Simulation summary

PBE gives Na4SeSO8 (space group F222) a B$_0$ of 39 GPa.
r²SCAN gives a nanosheet of ordered BiSbSe$_{1.5}$Te$_{1.5}$ an E$_{vac}$ − E$_{VBM}$ of 5.5 eV.
r²SCAN gives Sc$_2$ZnGeO$_6$ (space group R3, No. 146) a C$_{13}$ of 80.19 GPa, a C$_{33}$ of 206.4 GPa, a C$_{44}$ of 61.79 GPa and a polycrystalline Poisson's ratio ν (Hill average) of 0.301.
PBE gives a (10$\bar{1}$0) slab of melonite (NiTe$_2$) (10.0 Å thick) a work function φ of 4.7 eV. As measured, NiTe2 (P-3m1) has a work function of 4.5 eV (single crystal, (0001) face, 300 K, low-energy cutoff in two-photon photoemission).